First-principles data

Calculations on As₂Au₂BaEu₂ (Immm, #71) with PBE yield a net moment of 2.0 μB per atom.
Calculations on GaMn₄Pt₅ (Amm2, #38) with PBE yield a volume of 15 Å³ per atom.
With r²SCAN+rVV10, we obtain for LiIn5Se4S4 (F-43m) a shear modulus of 21.8 GPa and a Young's modulus of 58.5 GPa.
With r2SCAN, we obtain for RbLi3O2 (C2/m) a volume of 12 Å³ per atom.
Calculations on strontium selenogallate (Cc, #9) with r²SCAN+D3 yield a density of 4.79 g/cm³ and an energy above competing phases of 37 meV/atom.
Calculations on BiCs₃S₃ (P2₁3, #198) with r²SCAN+rVV10 yield a volume of 38 Å³ per atom.
With r2SCAN, we obtain for Ga₃Sc₅ (I4/mcm, #140) a net moment of 0.1 μB per atom.
Calculations on Cl₅CsFe₂O (P4/mmm, #123) with r²SCAN+U+rVV10 yield a volume of 23 Å³ per atom.
With r²SCAN+U, we obtain for Fe₂Li₇O₉ (P1, #1) a volume of 8 Å³ per atom.
With r²SCAN+DMFT on the frontier bands at 600 K, paramagnetic, we obtain for alpha-Sr2VO4 (I4/mmm) (bands: r2scan, kelvin: 600) a paramagnet's gap by DMFT on the frontier bands of 1.5 eV, a paramagnet's lasting local moment along one axis by DMFT on the frontier bands of 1 μB and an instantaneous local moment along one axis by DMFT on the frontier bands of 0.99 μB. Measurements on Sr2VO4 (I4/mmm) find a band gap of 0.2 eV (film, optical conductivity).
Calculations on MnO₆SiTe (P312, #149) with r²SCAN+U yield a density of 5.23 g/cm³ and an energy above competing phases of 57 meV/atom.
Calculations on AuCu₂F₈Li (P1̄, #2) with r2SCAN yield a net moment of 0.0 μB per atom.